DFT results

Th2OsSb (P21/m) / r2SCAN+rVV10 / shear elastic modulus: 39 GPa / elastic modulus (E): 104 GPa
α-PtO2 (P-3m1), substitutional arsenic on the oxygen site (As_O) / the study of a defect (r2SCAN+rVV10, against HSE06's band edges) / defect formation energy for a midgap Fermi level, minimized over the allowed atomic chemical potentials: 4.49 eV
NiRhBe2(110) (Fm-3m) / DFT-r2SCAN / meta-GGA (r2SCAN) adsorption energy for *H: -0.69 eV / DFT-r2SCAN CO adsorption energy: -2.015 eV / difference in adsorption energy (H minus CO) at the r2SCAN level: 1.33 eV
BiV47N24 (Cm) / DFT-r2SCAN / shear elastic modulus: 141 GPa / elastic modulus (E): 361 GPa
As4S3 (R-3m) / r2SCAN+D4 / magnetic moment: 0.0 μ_B/atom
Lu2Mo3O12 (C2/c) / DFT-r2SCAN / bulk modulus K: 85 GPa
Sc3GaN2(10-11) (P63/mmc) / r2SCAN+rVV10 / surface energy γ: 1.8 J m⁻²
SrZrO3 (Pnma) / DFT-HSE06 / calculated smallest direct gap: 5.36 eV / calculated band gap including spin-orbit coupling: 5.32 eV / theoretical density: 5.46 g/cc / formation energy ΔE_cp relative to the most competing phases: -35 meV/atom; vs expt.: density 5.48 g/cm³
La3TeS2 (P-3m1) / DFT-r2SCAN / theoretical density: 5.96 g/cc / formation energy ΔE_cp relative to the most competing phases: 18 meV/atom / E_coh: 5.55 eV per atom / density of states at the Fermi level: 0.55 per eV per atom
Li2Sr2Zn15 (R-3m) / DFT-r2SCAN / magnetic moment: 0.0 μ_B/atom
Ni4GeSi3 (P21/m), interstitial aluminum (Al_i) / DFT-r2SCAN (remark: with one Ni atom pushed out of its site) / insertion voltage for a single Al atom: -0.55 V / V(host + one Al atom) − V(host): 19.6 Å3
Mg2Ag3Ga (Cmmm) / DFT-r2SCAN / magnetic moment: 0.0 μ_B/atom
Sc3In2Se6 (C2/m), neutral indium monovacancy (V_In), In-rich limit / r2SCAN+rVV10 / formation energy: 0.5 eV
Sc3Rh5B2 (P4/mbm) / DFT-r2SCAN / average volume per atom: 14 Å3/atom; vs expt.: volume 13.68 Å³/atom (diffraction)
SrV4O9 (P4/n) / the spin-polarised Bethe-Salpeter equation (on G0W0's levels from HSE06) / lowest d-d exciton energy (BSE): 1.44 eV
bcc Ta / DFT-r2SCAN / bulk modulus K: 203 GPa; vs expt.: bulk modulus 197 GPa (polycrystal, 293 K)
MgGa2GeN4 (I-42m), interstitial gold (Au_i) / r2SCAN, against HSE06's band edges / depth of the defect's deepest level from the nearer band edge: 0.65 eV
BiSc2O2 (I4/mmm), (001) surface / DFT-r2SCAN / adsorption energy of intact H2 (r²SCAN): -0.09 eV
SrFeTeO6 (C2) / r2SCAN+U / bulk modulus K: 99 GPa
Ag2S3 (Fdd2), Sb on S's site / the study of a defect (r2SCAN, along one configuration coordinate) / defect luminescence FWHM at room temperature: 0.25 eV / defect electron-phonon coupling strength (Huang-Rhys S): 10.9
Sr4Ga3Ge (Pmm2) / r2SCAN+rVV10 / heat of formation: -0.6 eV per atom
MgHg2Cd2Te5 (C2) / DFT-r2SCAN / average volume per atom: 35 Å3/atom
LiMgAg3(110) (P4/mmm) / DFT-r2SCAN / work function Φ: 3.9 eV
rhombohedral Bi2Se3(0001) / band alignment in G0W0 (on r2SCAN's bands) / ionization energy (G0W0): 6.25 eV / EA (G0W0): 5.40 eV
NbSiO4 (Amm2) / DFT-r2SCAN / heat of formation: -2.8 eV per atom
Bi4Te5S (Cm) / DFT-HSE06 / calculated smallest direct gap: 0.91 eV / calculated band gap including spin-orbit coupling: 0.00 eV
Bi2Ge2S5 (P-3m1) / r2SCAN+rVV10 / magnetic moment: 0.0 μ_B/atom
Y5Se2 (C2/c) / DFT-r2SCAN / largest atom-resolved magnetic moment: 0.28 Bohr magnetons / saturation magnetic polarisation J_s: 0.00 T / spin polarization ratio at the Fermi energy (absolute value): 0.00 % / magnetic energy difference ΔE = E_other − E_FM (lowest-energy other order): -18 meV per magnetic atom
BaCu2GeS4(10-14) (P3121) / DFT-r2SCAN (remark: on (10−14), C next to Cu, H to Cu and S) / CH4 dissociation barrier relative to the adsorbed molecule at the r2SCAN level: 1.63 eV / ΔE‡_diss from CH4(g) (r²SCAN): 1.438 eV / r2SCAN transition-state energy for CH4 dissociation: 1.44 eV
La5CuBi3(10-12) (P63/mcm) / r2SCAN+rVV10 / work function Φ: 3.1 eV
NaSn2P2 (R-3m) / vdW-DF3-opt2 / average volume per atom: 24 Å3/atom
Ag2MgGeO4 (I-4), neutral oxygen monovacancy (V_O), O-rich limit / DFT-HSE06 / formation energy: 3.2 eV